Compound & Symmetry & Functional & Remark & Result & experiment \\
\hline
Li4TaNb3O12 & R3 & DFT-HSE06 & - & a-axis lattice thermal conductivity at 300 K (BTE, HSE06) 3.16 W m-1 K-1; b-axis lattice thermal conductivity at 300 K (HSE06, phonon BTE) 3.16 W m-1 K-1; BTE-predicted c-direction phonon thermal conductivity κ_ph at 300 K in HSE06 3.50 W m-1 K-1; thermal-conductivity-weighted median phonon mean free path at 300 K from HSE06 BTE calculations 16.9 nm; κ_L,avg (300 K, isotopically pure, BTE, HSE06) 3.28 W m-1 K-1; four-phonon scattering rate normalized to the total rate for heat-carrying phonons at 300 K (BTE at the HSE06 level) 6.4 % & - \\
calciotantite (CaTa4O11) & - & DFT-HSE06 & - & a-axis lattice thermal conductivity at 300 K (BTE, HSE06) 1.84 W m-1 K-1; b-axis lattice thermal conductivity at 300 K (HSE06, phonon BTE) 1.84 W m-1 K-1; BTE-predicted c-direction phonon thermal conductivity κ_ph at 300 K in HSE06 3.20 W m-1 K-1; thermal-conductivity-weighted median phonon mean free path at 300 K from HSE06 BTE calculations 22.4 nm; κ_L,avg (300 K, isotopically pure, BTE, HSE06) 2.33 W m-1 K-1; four-phonon scattering rate normalized to the total rate for heat-carrying phonons at 300 K (BTE at the HSE06 level) 16.4 % & - \\
CuAl2Si2As5 & C2 & DFT-HSE06 & - & a-axis lattice thermal conductivity at 300 K (BTE, HSE06) 23.34 W m-1 K-1; b-axis lattice thermal conductivity at 300 K (HSE06, phonon BTE) 23.47 W m-1 K-1; BTE-predicted c-direction phonon thermal conductivity κ_ph at 300 K in HSE06 23.75 W m-1 K-1; thermal-conductivity-weighted median phonon mean free path at 300 K from HSE06 BTE calculations 376.1 nm; κ_L,avg (300 K, isotopically pure, BTE, HSE06) 23.78 W m-1 K-1; four-phonon scattering rate normalized to the total rate for heat-carrying phonons at 300 K (BTE at the HSE06 level) 10.4 % & - \\
GaSiO3 & P-31m & DFT-HSE06 & - & a-axis lattice thermal conductivity at 300 K (BTE, HSE06) 50.75 W m-1 K-1; b-axis lattice thermal conductivity at 300 K (HSE06, phonon BTE) 50.75 W m-1 K-1; BTE-predicted c-direction phonon thermal conductivity κ_ph at 300 K in HSE06 30.78 W m-1 K-1; thermal-conductivity-weighted median phonon mean free path at 300 K from HSE06 BTE calculations 309.8 nm; κ_L,avg (300 K, isotopically pure, BTE, HSE06) 44.69 W m-1 K-1; four-phonon scattering rate normalized to the total rate for heat-carrying phonons at 300 K (BTE at the HSE06 level) 2.5 % & - \\
Zn2SnGeP4 & I-4 & DFT-HSE06 & - & a-axis lattice thermal conductivity at 300 K (BTE, HSE06) 32.84 W m-1 K-1; b-axis lattice thermal conductivity at 300 K (HSE06, phonon BTE) 32.84 W m-1 K-1; BTE-predicted c-direction phonon thermal conductivity κ_ph at 300 K in HSE06 32.75 W m-1 K-1; thermal-conductivity-weighted median phonon mean free path at 300 K from HSE06 BTE calculations 456.1 nm; κ_L,avg (300 K, isotopically pure, BTE, HSE06) 35.52 W m-1 K-1; HSE06 four-phonon scattering fraction for heat-carrying modes at 300 K 10 % & - \\
InAl4N5 & Cc & DFT-HSE06 & - & a-axis lattice thermal conductivity at 300 K (BTE, HSE06) 73.80 W m-1 K-1; b-axis lattice thermal conductivity at 300 K (HSE06, phonon BTE) 69.11 W m-1 K-1; BTE-predicted c-direction phonon thermal conductivity κ_ph at 300 K in HSE06 67.27 W m-1 K-1; thermal-conductivity-weighted median phonon mean free path at 300 K from HSE06 BTE calculations 830.4 nm; κ_L,avg (300 K, isotopically pure, BTE, HSE06) 70.17 W m-1 K-1; four-phonon scattering rate normalized to the total rate for heat-carrying phonons at 300 K (BTE at the HSE06 level) 2.0 % & - \\
CdGa4As4S & R3m & DFT-HSE06 & - & a-axis lattice thermal conductivity at 300 K (BTE, HSE06) 20.33 W m-1 K-1; b-axis lattice thermal conductivity at 300 K (HSE06, phonon BTE) 20.33 W m-1 K-1; BTE-predicted c-direction phonon thermal conductivity κ_ph at 300 K in HSE06 10.29 W m-1 K-1; thermal-conductivity-weighted median phonon mean free path at 300 K from HSE06 BTE calculations 107.5 nm; κ_L,avg (300 K, isotopically pure, BTE, HSE06) 17.38 W m-1 K-1; four-phonon scattering rate normalized to the total rate for heat-carrying phonons at 300 K (BTE at the HSE06 level) 12.1 % & - \\
Co3(C2O4)(SeO3)2 & C2/m & DFT-HSE06 & without scattering by spins & a-axis lattice thermal conductivity at 300 K (BTE, HSE06) 3.76 W m-1 K-1; b-axis lattice thermal conductivity at 300 K (HSE06, phonon BTE) 2.99 W m-1 K-1; BTE-predicted c-direction phonon thermal conductivity κ_ph at 300 K in HSE06 1.81 W m-1 K-1; κ_L,avg (300 K, isotopically pure, BTE, HSE06) 3.00 W m-1 K-1; maximum directional lattice thermal conductivity κ_lat at T = 300 K (BTE with HSE06 force constants) 4.19 W m-1 K-1 & - \\
NiSiO3 & C2/c & DFT-HSE06 & without scattering by spins & a-axis lattice thermal conductivity at 300 K (BTE, HSE06) 4.01 W m-1 K-1; b-axis lattice thermal conductivity at 300 K (HSE06, phonon BTE) 3.26 W m-1 K-1; BTE-predicted c-direction phonon thermal conductivity κ_ph at 300 K in HSE06 7.83 W m-1 K-1; κ_L,avg (300 K, isotopically pure, BTE, HSE06) 5.13 W m-1 K-1; maximum directional lattice thermal conductivity κ_lat at T = 300 K (BTE with HSE06 force constants) 8.09 W m-1 K-1 & - \\
Mg2Sn3O8 & P63mc & DFT-HSE06 & - & a-axis lattice thermal conductivity at 300 K (BTE, HSE06) 13.70 W m-1 K-1; b-axis lattice thermal conductivity at 300 K (HSE06, phonon BTE) 13.70 W m-1 K-1; BTE-predicted c-direction phonon thermal conductivity κ_ph at 300 K in HSE06 6.67 W m-1 K-1; thermal-conductivity-weighted median phonon mean free path at 300 K from HSE06 BTE calculations 99.9 nm; κ_L,avg (300 K, isotopically pure, BTE, HSE06) 11.74 W m-1 K-1; four-phonon scattering rate normalized to the total rate for heat-carrying phonons at 300 K (BTE at the HSE06 level) 2.9 % & - \\
half-Heusler ScNiSb & F-43m & DFT-HSE06 & - & a-axis lattice thermal conductivity at 300 K (BTE, HSE06) 14.43 W m-1 K-1; b-axis lattice thermal conductivity at 300 K (HSE06, phonon BTE) 14.43 W m-1 K-1; BTE-predicted c-direction phonon thermal conductivity κ_ph at 300 K in HSE06 14.43 W m-1 K-1; thermal-conductivity-weighted median phonon mean free path at 300 K from HSE06 BTE calculations 43.5 nm; κ_L,avg (300 K, isotopically pure, BTE, HSE06) 14.94 W m-1 K-1; four-phonon scattering rate normalized to the total rate for heat-carrying phonons at 300 K (BTE at the HSE06 level) 4.1 % & thermal conductivity = 8.1 W/(m K) (295 K, measured total) \\
Y3CuSnS7 & P63 & DFT-HSE06 & - & a-axis lattice thermal conductivity at 300 K (BTE, HSE06) 1.15 W m-1 K-1; b-axis lattice thermal conductivity at 300 K (HSE06, phonon BTE) 1.15 W m-1 K-1; BTE-predicted c-direction phonon thermal conductivity κ_ph at 300 K in HSE06 1.43 W m-1 K-1; thermal-conductivity-weighted median phonon mean free path at 300 K from HSE06 BTE calculations 25.0 nm; κ_L,avg (300 K, isotopically pure, BTE, HSE06) 1.26 W m-1 K-1; four-phonon scattering rate normalized to the total rate for heat-carrying phonons at 300 K (BTE at the HSE06 level) 8.1 % & - \\